DFT results

Compound, Space group, System, Method, Result, lab value
RuAsP, Pmn21, "(100) surface, 4.4 Å film", LDA, WF 4.87 eV, -
Th2SiGe, Pmc2_1, -, r²SCAN, formation energy -0.76 eV per atom, -
B11 CuTi(0 0 1) slab, -, 17.8 Å film, PBEsol, density of states N(E) averaged over approximately E_F ± 0.2 eV 0.969 states/eV per atom, -
WRuO5, Pmma, "Nb_W, 1 in 4", PET-MAD-S 1.6 (machine-learned potential), substitution energy E_sub -1.71 eV, -
hexagonal La2O3, P-3m1, "(0001) surface, 6.2 Å film", r²SCAN, ionization energy 5.80 eV, -
Zn2Cd2S3Se, P3m1, "V_Cd× (site 1 of 2), 32-atom cell", r²SCAN, average nearest-neighbor outward relaxation at the defect site -0.097 Å; maximum change in position of a host atom 0.150 Å, -
Ga2Al3P4As, Cm, "Zn substituting for Al (site 2 of 3), 1 in 9", SevenNet-0 (machine-learned potential), substitution energy E_sub 0.89 eV, -
WTiC(11-20) slab, P3m1, 7.5 Å film, PBE, mean distance to the closest neighbouring atom 2.068 Å; geometric slab thickness excluding atomic radii 6.024 Å; shortest interatomic distance 2.011 Å, -
InNaSe2, R-3m, "P_Se, 1 in 14", PBEsol, substitution energy E_sub 2.26 eV, -
CaFCl, P3m1, "2D slab, 1 layer", LDA (VWN), m_h* (harmonic average over directions) 1.428 m_0, -
InMn2B2, Cmmm, -, PBE, volume per atom 10.6 Å3/atom, -
ScIn2AlO6, R3, "neutral Al-on-Sc antisite, 40-atom cell, from the pure elements", PBEsol, E_form 1.64 eV, -
AlNO4(1 0 0) slab, P2_1, 11.6 Å film, PBEsol, ionization energy 7.35 eV, -
Sb2SeTe2, R3m, "2D slab, 1 layer", HSE06@PBE, calculated smallest valence-to-conduction band gap at the same k-point 1.280 eV, "bulk Sb2SeTe2 (alloy, R-3m): band gap = 0.38 eV (4.2 K, infrared transmission)"
CsRb, P4/mmm, -, PBE, unit-cell parameter a 5.755 Å; unit cell dimension c 6.181 Å, -
NiAs2, -, "(001) film, about 9 Å thick, with Fe for the outermost Ni", PBEsol, WF 4.70 eV, -